Computed values

crystal, space group, system, theory, result, expt.
CuFeGe, No. 63, lattice parameters set to FeCuSi values, PBEsol, density of states within about 0.4 eV of the Fermi energy 0.554 states/eV per atom; largest single-site spin moment (m_max) 1.626 Bohr magnetons, -
Ti3C2As, No. 194, (10-10) plane strained biaxially by -3%, HSE06, density of states within about 0.4 eV of the Fermi energy 0.292 states/eV per atom; strain energy 23.86 meV/atom; ⟨σ∥⟩ (tension positive) -12.27 GPa, -
CrMo2WC4, No. 8, -, SCAN, density of states within about 0.4 eV of the Fermi energy 0.241 states/eV per atom, -
Au4Ga4Se7Te, P3m1, on the lattice of In4Ga4Se7Te, rev-vdW-DF2, density of states within about 0.4 eV of the Fermi energy 0.625 states/eV per atom, -
Pt3TiTeSe7, Cm, -0.8% biaxial strain in the (001) plane, r2SCAN+D3(BJ), density of states within about 0.4 eV of the Fermi energy 0.203 states/eV per atom; strain energy 0.786 meV/atom; ⟨σ∥⟩ (tension positive) -0.598 GPa, -
Ni5Co4Fe3, No. 25, (001) plane strained biaxially by +0.5%, PBEsol, density of states within about 0.4 eV of the Fermi energy 0.920 states/eV per atom; spin polarization P close to the Fermi level -41.10 %; largest single-site spin moment (m_max) 2.690 Bohr magnetons; strain energy 0.423 meV/atom; ⟨σ∥⟩ (tension positive) 1.395 GPa, -
ReSSe, No. 6, -, LDA, density of states within about 0.4 eV of the Fermi energy 0.324 states/eV per atom, -
Al6Cu5Pt, No. 65, -, LDA, density of states within about 0.4 eV of the Fermi energy 0.234 states/eV per atom, -
NiPt, P2/m, +3% uniaxial strain along [001], HSE06, density of states within about 0.4 eV of the Fermi energy 0.346 states/eV per atom; spin polarization P close to the Fermi level -21.46 %; largest single-site spin moment (m_max) 1.301 Bohr magnetons, "unstrained Ni0.5Pt0.5 (alloy, Fm-3m): ordered moment = 0.28 μB (for Ni, magnetic diffuse neutron scattering)"
Fe17Sc2, No. 166, -, PBEsol, density of states within about 0.4 eV of the Fermi energy 1.260 states/eV per atom; spin polarization P close to the Fermi level 5.93 %; largest single-site spin moment (m_max) 2.363 Bohr magnetons, -
Ga7N2As3Sb2, No. 160, under 2 GPa, BEEF-vdW, density of states within about 0.4 eV of the Fermi energy 0.143 states/eV per atom, -
Hf3Te2Se, C2/m, -, BEEF-vdW, density of states within about 0.4 eV of the Fermi energy 0.692 states/eV per atom, -
Ni4SiGe, Pmn21, -, r2SCAN+rVV10, density of states within about 0.4 eV of the Fermi energy 0.408 states/eV per atom, -
ZnTi3N2, No. 194, -, r2SCAN, density of states within about 0.4 eV of the Fermi energy 0.488 states/eV per atom, -
Al8Cu4Np, No. 139, (001) plane strained biaxially by +3%, PBEsol, density of states within about 0.4 eV of the Fermi energy 0.687 states/eV per atom; spin polarization P close to the Fermi level 54.43 %; strain energy 19.36 meV/atom; ⟨σ∥⟩ (tension positive) 6.420 GPa, -
TaMnNiRh, I-4m2, -, PBEsol, density of states within about 0.4 eV of the Fermi energy 0.833 states/eV per atom; G_Hill 99.09 GPa; E_VRH 258.6 GPa; highest phonon frequency at q = 0 for the cell used in the calculation 246.0 cm-1; largest single-site spin moment (m_max) 2.407 Bohr magnetons; νH 0.305, -